Simulation summary

With HSE12, we obtain for Sc3AlC in P6_3/mmc, #194 a calculated Eg of 0.00 eV.
Calculations on CaLa2Zn in P4/mmm, #123 with HSE06 hybrid DFT yield a calculated Eg of 0.00 eV.
Calculations on In4PAsBi2 in P-42m, #111 (fixed In4PAsSb2 cell) with GGA-PBEsol yield a calculated Eg of 0.00 eV.
Calculations on Hf5GaN4 in I4/m, #87 (P = 6 GPa) with OFR2 yield a calculated Eg of 0.00 eV.
Calculations on BeZn4SeTe4 in Imm2 (+1.5% biaxial strain in the (001) plane) with WC yield a calculated Eg of 1.28 eV.
With r2SCAN meta-GGA, we obtain for VPd3 in Pm-3m (+0.8% biaxial strain in the (111) plane) (remark: not the ground state) a calculated Eg of 0.00 eV.
With GGA-PBEsol, we obtain for ScCoH6 in R-3m, #166 a calculated Eg of 0.25 eV.
With r2SCAN+rVV10, we obtain for CaSnCl4 in C2/m, #12 (fixed CaSnBr4 cell) a calculated Eg of 3.26 eV.
With DFT-LDA, we obtain for GaAl2N3 in Immm (+0.75% biaxial strain in the (010) plane) a calculated Eg of 2.56 eV. Experimentally, GaAl2N3 (alloy, P63mc) has a band gap of 4.87 eV (film, optical transmittance and reflectance).
With r2SCAN+D3(BJ), we obtain for TaWS2Se2 in P3m1, #156 (+1% (0001) biaxial strain) a calculated Eg of 0.00 eV.
Calculations on Y2NiP in Amm2 with PBEsol+DMFT yield a calculated Eg of 0.00 eV.
With HLE17, we obtain for MgCuN in P4_2/mmc, #131 a calculated Eg of 1.01 eV.